Simulation summary

According to HSE06, KSn₂SbTe₄ in No. 166 has a calculated band gap of 0.60 eV.
According to PBEsol, with HSE06's band energies, 6H-PbI2 in P3m1 has a momentum relaxation time of electrons of 9 fs, an electron mobility from full matrix elements, along the best axis of 55 cm²/(V s), an electrons' density-of-states mass on HSE06's bands of 0.49 mₑ, a size of the Seebeck coefficient with 10¹⁸ electrons per cm³, by that model of 400 μV/K, a weighted electron mobility, the mobility times the density-of-states mass to the power 3/2 of 14 cm²/(V s) and an electron mobility along c, where the crystal is tetragonal, trigonal or hexagonal of 11 cm²/(V s).
At the DD-RSH-CAM with spin-orbit coupling level, high-temperature hexagonal barium aluminate shows a calculated band gap of 7.81 eV. Measurements on BaAl2O4 (P63) find an optical gap of 6.5 eV (roughly, at 10 K, by ultraviolet excitation spectroscopy, on a powder).
According to a learned potential, at 300 K with vibrations, on a structure that the potential relaxed and DFT didn't, Sm₂AlGe₂ in No. 127 has a volume at 300 K with vibrations by a learned potential of 22.06 Å³ per atom.
At the optB86b-vdW level, Bi₄SnTe₄ in No. 164 shows a volume of 34.2 Å³/atom.
At the PBEsol level, Cu3TiS4 in P-43m shows a net magnetic moment of 0.00 μB/atom.
At the DD-r²SCANH with spin-orbit coupling level, RbNaNb2O6 in R3m shows a calculated band gap of 4.40 eV.
According to r²SCAN, W(NH₃)O₃ in No. 8 has a density of 5.15 g/cm³, an energy above competing phases of -19 meV/atom and a cohesive energy of 4.90 eV/atom.
At the r²SCAN+rVV10 level, ZrHg in P4/mmm shows a density of 11.52 g/cm³ and a states at Fermi level of 0.65 per eV per atom.
At the r²SCAN level, La4O5S in P-3m1 shows a volume of 18.1 Å³/atom.
According to r²SCAN+rVV10, from the optical spectrum, KBi₂Po₂ in No. 166 has a plasma energy of the free electrons of 3.63 eV.
According to r²SCAN, Tl₆Si₂O₇ in No. 148 has a volume of 23.0 Å³/atom.